Simulation summary

Task: estimate the r²SCAN result for Au2CuSn(110) surface in P4mm, no. 99 (5.0 Å film) (remark: doubtful: it includes the strain energy of another functional's geometry).
Answer: surface energy 0.6 J/m2

Q: What does GGA-PBEsol give for Cu3Au-type TiPt3(111) surface (9.0 Å film)?
A: The surface energy is 2.0 J/m2.

Task: estimate the B3LYP result for Ba2SrTi3O9 in P3m1, no. 156.
Answer: theoretical widest gap near the Fermi level 4.228 eV and theoretical gap between filled and empty levels 4.228 eV

Task: estimate the PBEsol+D3(BJ) result for a two-dimensional structure of Janus SnSSe in P3m1, no. 156 (4 layers) (remark: doubtful: the gap is so narrow that the bands may be inverted).
Answer: hole mass (harmonic mean over directions) 0.411 m_e

Q: What does GGA-PBE give for CuAl7(11-20) surface in R-3m, no. 166 (4.3 Å film)?
A: The mean distance to the nearest neighbour is 2.713 Å, the distance between the film's outermost nuclei is 2.865 Å and the shortest distance between two atoms is 2.507 Å.

Task: estimate the PBE+D3(BJ) result for a two-dimensional structure of ordered In0.75Ga0.25Se0.75S0.25 in Pm, no. 6 (2 layers).
Answer: cleavage energy 0.3 J/m2

Q: What does DFT-LDA give for ordered Ga0.5Al0.5N(11-20) surface in P3m1, no. 156 (6.3 Å film) (remark: doubtful: it includes the strain energy of another functional's geometry)?
A: The surface energy is 2.3 J/m2.

Task: estimate the PET-MAD-S 1.6 (machine-learned potential) result for ordered Hf0.75Ti0.25O2 in I-42m, no. 121.
Answer: volume 11 Å³/atom

Q: What does r²SCAN give for a Cd dopant on an Ir site in LaIrGe in I41md, no. 109 (1 in 10)?
A: The lattice constant a is 4.360 Å, the lattice constant c is 14.51 Å, the mean distance from the doped site to its 3 nearest neighbours is 2.607 Å and the change in volume per atom is 1.208 %.

Q: What does GGA-PBEsol give for a F dopant on an O site (next to 3 Cu and 1 Zn) in CuZnO2 in P3m1, no. 156 (1 in 18)?
A: The substitution energy is -1.3 eV.

Q: What does HSEsol give for In3AlGa2N6 in P31m, no. 157 (remark: doubtful: it includes the strain energy of another functional's geometry)?
A: The energy of mixing from InGaN2 and InAlN2 in the P3m1 structure is -1.044 meV/atom.

Task: estimate the rVV10 result for SnGeF4 in P21.
Answer: energy of formation -2.3 eV/atom

Task: estimate the HSE06@PBE result for a two-dimensional structure of GeS2 in P42/nmc, no. 137 (4 layers).
Answer: theoretical band gap 2.2 eV
Experimentally, bulk GeS2 (phase not stated) has a band gap of 3.4 eV.

Task: estimate the PET-OMAD-S (machine-learned potential) result for fluorite-type CoSi2 in Fm-3m, no. 225.
Answer: volume 12 Å³/atom
Experiment gives it a volume of 12.87 Å³/atom (diffraction).

Task: estimate the GGA-PBEsol result for LaGa2 in P6/mmm, no. 191.
Answer: volume 23 Å³/atom
In the lab, it shows a volume of 23.79 Å³/atom (diffraction).

Q: What does r²SCAN give for MnCo(11-20) surface in P-6m2, no. 187 (8.5 Å film) (remark: doubtful)?
A: The work function is 4.4 eV.

Task: estimate the PW91 result for a Te dopant on a Sb site in Ga3PAsSb in P3m1, no. 156 (25% Te).
Answer: density of states within about 0.4 eV of the Fermi level 0.148 states/eV per atom

Task: estimate the MACE-MPA-0 (machine-learned potential) result for AgCu3O2 in Cmce, no. 64.
Answer: bulk modulus 74 GPa

Task: estimate the GGA-PBE result for rock-salt BaO in Fm-3m.
Answer: theoretical band gap 2.1 eV
When it is measured, the band gap is 4.0 eV (rocksalt).

Q: What does rev-vdW-DF2 give for a sheet of Mo2S3Se in P21/m (3 layers) (remark: doubtful)?
A: The mean electron mass is 0.63 m_e.

Task: estimate the r²SCAN result for a P dopant on a Se site in clausthalite (PbSe) (1 in 16).
Answer: lattice constant a 6.151 Å, mean distance from the doped site to its 6 nearest neighbours 2.956 Å and change in volume per atom -1.320 %

Task: estimate the r²SCAN result for Co2NiSi6(10-10) surface in P-3m1, no. 164 (13.2 Å film).
Answer: theoretical band gap 0.0 eV

Q: What does PBE+D3(BJ) give for a Cl dopant on an O site (next to 3 Sn) in HfSnO4 in P-3m1, no. 164 (1 in 16)?
A: The theoretical widest gap near the Fermi level is 1.954 eV and the theoretical gap between filled and empty levels is 0.000 eV.

Q: What does GGA-PBEsol give for a neutral In vacancy (next to 4 As) in ordered In0.5Ga0.5P0.5As0.5 in P3m1, no. 156 (32-atom cell) (remark: doubtful: the moment doesn't fit the electron count, so bands are partly filled on this k-mesh)?
A: The net spin moment of the cell is 0.653 μB and the largest spin moment on one atom is 0.063 μB.

Task: estimate the SevenNet-l3i5 (machine-learned potential) result for WPt(001) surface in Pmma, no. 51 (19.9 Å film).
Answer: surface energy 1.5 J/m2

Task: estimate the GGA-PBE result for YTaO4(001) surface in P21/c, no. 14 (3.8 Å film).
Answer: surface energy 0.8 J/m2

Task: estimate the TPSS result for Si5C3 in P3m1, no. 156 (remark: doubtful: it includes the strain energy of another functional's geometry).
Answer: energy of mixing from C and Si in the P63/mmc structure 47.83 meV/atom

Q: What does LDA (VWN) give for ordered Zr0.5Ti0.5Si2(010) surface in Pmmn, no. 59 (7.2 Å film) (remark: doubtful: it includes the strain energy of another functional's geometry)?
A: The surface energy is 1.9 J/m2.

Q: What does PBE+D3(BJ) give for 2H-AlP(10-10) surface (16.7 Å film)?
A: The theoretical band gap is 1.8 eV.
In experiments on bulk AlP (zincblende, F-43m), the band gap is 2.45 eV (298 K, indirect).

Q: What does optB86b-vdW give for the (010) surface of Mg2SnS3 in Immm (8.2 Å film)?
A: The ionization energy is 4.5 eV.

Task: estimate the MACE-MPA-0+D3(BJ) (machine-learned potential) result for W2MoS3Se3 in Cm, no. 8.
Answer: shear modulus (Hill average) 43.96 GPa, Young's modulus (Hill average) 108.0 GPa and Poisson's ratio (Hill average) 0.228

Task: estimate the r²SCAN result for a sheet of alpha-SnS in Pnma (3 layers) (remark: doubtful).
Answer: theoretical smallest direct gap 1.494 eV
In experiments on bulk SnS (orthorhombic, Pnma), the smallest direct gap is 1.3 eV (approximate).